First-principles data

We ran PBE0 on O₁₈Pb₂Se₅V₃ (space group Pnma) (geometry: r2SCAN+U) and found that its calculated direct band gap is 4.67 eV. We ran r2SCANh on trigonal dilithium hexafluorozirconate and found that its calculated direct band gap is 8.75 eV. We ran MS2 on Al₂H₂O₆Si (space group Pnma) and found that its calculated direct band gap is 5.99 eV. When Ba₂O₁₁Te₂V₂ (space group P2₁/m) is calculated with MS2, the calculated direct band gap is 3.45 eV. We ran CAM-B3LYP on δ-AsNaSe₂ (r2SCAN+rVV10 optimized structure) and found that its calculated direct band gap is 4.10 eV. As measured, AsNaSe2 (Pc) has a band gap of 1.75 eV (powder, optical absorption edge). When orthorhombic silver metaniobate (space group Pbcm) is calculated with BEEF-vdW, the calculated direct band gap is 2.23 eV. As measured, it has an optical gap of 2.8 eV (roughly, at an unstated temperature, by optical absorption, on a polycrystal). When cadmium monoantimonide (space group Pbca) is calculated with LAK, the calculated direct band gap is 0.54 eV. We ran HSEsol on CdCu₃O₁₂Ti₄ (space group Im3̄) and found that its calculated direct band gap is 3.28 eV. When Na2Ti3O7 (space group P21/m) is calculated with DFT-r2SCAN, the calculated direct band gap is 3.58 eV. Experimentally, Na2Ti3O7 (P21/m) has an optical gap of 3.7 eV (pristine, undoped, UV-vis diffuse reflectance). When KAsSe2 (space group Cc) is calculated with PBE0, the calculated direct band gap is 3.18 eV. When layered LiO₂V (space group R3̄m) is calculated with r2SCAN0, the calculated direct band gap is 4.44 eV. We ran DD-RSH-CAM with spin-orbit coupling on silver(I) iodate (space group Pca2₁) (r2SCAN+rVV10 optimized structure) and found that its calculated direct band gap is 5.18 eV. In experiments on it, the band gap is 3.4 eV (approximate value).